DFT results

LDA gives Heusler TiCo2Sn [Fm-3m] (ε_biax = +3% in the (110) plane, all other strains zero) a magnetization M of 0.40 μB per atom. Measurements on unstrained TiCo2Sn (Fm-3m) find a saturation moment per atom of 0.482 μB (at 4.2 or 5 K).
PBEsol gives AuCrTe2 (gold chromium telluride) [Cm] (in the AgCrTe2 lattice) a magnetization M of 0.00 μB per atom.
HSE06 predicts that FeTaNbO6 (iron tantalum niobium oxide) [Cm] (magnetic ordering: 120° spiral) has a magnetization M of 0.00 μB per atom.
PBEsol predicts that URhSn5 [P4/mmm] has a magnetization M of 0.33 μB per atom.
MS-PBEl gives Co5Al [P-62m] (+1% biaxial strain in the (0001) plane) a magnetization M of 1.33 μB per atom.
HSE06+D3(BJ) predicts that WV2S2Se4 [P3m1] (under +4.5% shear between [11-20] and [1-100]) has a magnetization M of 0.22 μB per atom.
WC gives FeIr4Al3 intermetallic [P4/mmm] a magnetization M of 0.53 μB per atom.
r2SCAN predicts that V4Pd4AgAu3 intermetallic [C2] (-0.5% equibiaxial strain in (001)) has a magnetization M of 0.55 μB per atom.
HSE06 predicts that B2 cobalt monosilicide (AFM stacking of FM (001) layers) has a magnetization M of 0.00 μB per atom.
HSE06 predicts that AuNiF6 (gold nickel fluoride) [P-3] has a magnetization M of 0.12 μB per atom.
LDA predicts that Mn3Al intermetallic [P63/mmc] (in the Mn3Ga lattice) has a magnetization M of 0.36 μB per atom.
r2SCAN predicts that Li4BiMn3O8 (lithium bismuth manganese oxide) [R-3m] has a magnetization M of 0.83 μB per atom.
r2SCAN gives MnNi3Co2 intermetallic [Amm2] a magnetization M of 1.53 μB per atom.
WC predicts that MoCo [Pm-3m] (on the lattice of TiCo) has a magnetization M of 0.99 μB per atom.
LAK predicts that fct PtFe (remark: not the ground state) has a magnetization M of 0.00 μB per atom. Experiment gives PtFe (P4/mmm) a net moment of 1.7 μB/atom.
vdW-DF gives Fe3N2 (iron nitride) [I4/mmm] (magnetic ordering: ferromagnetic) a magnetization M of 1.47 μB per atom.
WC predicts that Mn2TiS4 (manganese titanium sulfide) [Cm] (+0.8% equibiaxial strain in (001)) has a magnetization M of 1.29 μB per atom.
HSE06 predicts that Sr2Co3Ag4 intermetallic [Fmmm] (remark: not the ground state) has a magnetization M of 0.57 μB per atom.
SCAN+rVV10 predicts that UAgSi (uranium silver silicide) [P63/mmc] has a magnetization M of 0.96 μB per atom.
PBEsol gives Sr2LuFeO6 (strontium lutetium iron oxide) [Fm-3m] (ε_biax = +2% in the (001) plane, all other strains zero) (remark: not the ground state) a magnetization M of 0.30 μB per atom.
r2SCAN predicts that WCo intermetallic [Pm-3m] (remark: not the ground state) has a magnetization M of 1.18 μB per atom.
PBEsol predicts that V2MnSn5Si (vanadium manganese tin silicide) [C2] (ε_biax = +3.6% in the (001) plane, all other strains zero) (remark: doubtful) has a magnetization M of 0.13 μB per atom.
LDA gives CoAg [R-3m] (spins alternating (0001) planes) a magnetization M of 0.00 μB per atom.
mBJ predicts that MgVO3 (magnesium vanadium oxide) [Cmcm] has a magnetization M of 0.20 μB per atom.
OFR2 gives CoPt2Cu2 intermetallic [P-3m1] (uniaxially strained by -2.4% along [0001]) a magnetization M of 0.44 μB per atom.
LDA gives full-Heusler ZrCo2Ga [Fm-3m] (-2% equibiaxial strain in (001)) a magnetization M of 0.00 μB per atom.
HSE12s predicts that BaEu2Cu6Al3 intermetallic [C2/m] has a magnetization M of 1.27 μB per atom.
MS-PBEl predicts that CaTiMnP2 [I-4m2] has a magnetization M of 0.47 μB per atom.
rVV10 gives BaCaRuInO6 [F-43m] (remark: not the ground state) a magnetization M of 0.30 μB per atom.
PBEsol+SOC gives ZrTiCoSi2 (zirconium titanium cobalt silicide) [I-4m2] a magnetization M of 0.22 μB per atom.
MS1 gives Rb2LiCrI6 (rubidium lithium chromium iodide) [P-3m1] a magnetization M of 0.30 μB per atom.
OFR2 predicts that Mn4Co3Pt intermetallic [P4/mmm] has a magnetization M of 2.13 μB per atom.